compound	observed	theory	formation enthalpy [eV per atom]
cubic Laves phase SmRh2	formation enthalpy = -197 kJ/mol (by direct synthesis calorimetry)	PBE	-0.68